{"formula": "Ag₂CdGeSe₃Te", "sg": "Cm", "xc": "vdW-DF2", "bulk modulus B0 [GPa]": 35}
{"formula": "hafnium tungsten niobium silicide (HfW₂NbSi₄)", "sg": "Pmm2", "xc": "DFT-r2SCAN", "crystal density [g cm⁻³]": 9.974, "mean NN distance [Å]": 2.603, "unit-cell edge length a [Å]": 3.156, "b-axis lattice constant [Å]": 8.012, "unit-cell parameter c [Å]": 4.948, "average distance from the Hf site to its 12 nearest neighbors [Å]": 2.870}
{"formula": "TiNbMoGa", "sg": "Cmm2", "xc": "DFT-PBEsol", "remark": "doubtful: it relaxed to a cell whose proportions differ from the given one's by over 8%", "cell volume per atom [Å3/atom]": 16}
{"formula": "titanium zirconium molybdenum silicide (TiZrMoSi₆)", "sg": "P2", "xc": "MACE-MPA-0 (machine-learned potential)", "lowest optical phonon frequency at Γ (imaginary shown as negative) [1/cm]": 148.1}
{"formula": "Al₆AsBP₆", "sg": "R3m", "xc": "DFT-r2SCAN", "computed bandgap [eV]": 1.0}
{"formula": "double perovskite strontium aluminum tantalate", "sg": "Fm3̄m", "xc": "DFT (LDA)", "remark": "doubtful: it includes the strain energy of another functional's geometry", "ΔEf [eV/atom]": -3.5}
{"formula": "InGaSSe2", "sg": "Cc", "case": "-1% biaxial strain in the (010) plane", "xc": "DFT-PBEsol", "cell volume per atom [Å3/atom]": 25}
{"formula": "CdGeRb₂Se₄", "sg": "I4̄2m", "xc": "DFT-HSE06", "computed bandgap [eV]": 2.8}
{"formula": "BrHORb₂", "sg": "P2₁/m", "case": "uniaxial [001] strain of -0.5%", "xc": "revTPSS", "computed minimum direct energy gap [eV]": 3.894}
{"formula": "TaSi5C6", "sg": "P3m1", "xc": "PET-OMat-S (machine-learned potential)", "ΔEf [eV/atom]": -0.1}
{"formula": "Sr-Ag compound Sr₂Ag", "sg": "Pnnm", "xc": "DFT-r2SCAN", "cell volume per atom [Å3/atom]": 44}
{"formula": "La-Co-Al compound LaCo₄Al₃", "sg": "R3̄m", "xc": "DFT-HSE06", "C33 [GPa]": 164.0, "C44 [GPa]": 18.20, "polycrystalline Poisson's ratio ν (Hill average)": 0.359}
{"formula": "barium ruthenium zinc oxide (Ba₂RuZnO₆)", "sg": "Fm3̄m", "case": "uniaxial [111] strain of -1%", "xc": "PBEsol+SOC", "remark": "not the ground state", "density of states N(E) averaged over approximately EF ± 0.2 eV [states/eV per atom]": 0.525, "largest local spin magnetic moment μ_spin [μB]": 1.176, "max. abs. orbital moment on a single atom [μB]": 0.056}
{"formula": "hexagonal diamond elemental silicon", "sg": "P6₃/mmc", "case": "(112̄0) plane strained biaxially by +2%", "measured": "unstrained Si (Fd-3m): volume 20.02 Å³/atom (298 K, diffraction)", "xc": "DFT-HSE06", "cell volume per atom [Å3/atom]": 21}
{"formula": "C₄Si₃Ti", "sg": "P3m1", "xc": "DFT-PBEsol", "lowest optical phonon frequency at Γ (imaginary shown as negative) [1/cm]": 106.3, "mean high-frequency relative permittivity": 10.22, "orientation-averaged phonon thermal conductivity at 300 K [W m-1 K-1]": 125.2, "phonon thermal conductivity κph in the plane normal to c at 300 K [W m-1 K-1]": 163.4, "c-axis phonon thermal conductivity κph at T = 300 K [W m-1 K-1]": 48.88, "isotopically pure lattice thermal conductivity κ_pure at 300 K, averaged over x, y and z [W m-1 K-1]": 140.8}
{"formula": "Ba2GaAl7", "sg": "P-4m2", "xc": "SevenNet-0 (machine-learned potential)", "G_VRH [GPa]": 12.97, "Hill Young's modulus EH [GPa]": 35.40, "C11 [GPa]": 62.10, "C12 [GPa]": 24.83, "C13 [GPa]": 38.53, "C33 [GPa]": 70.55}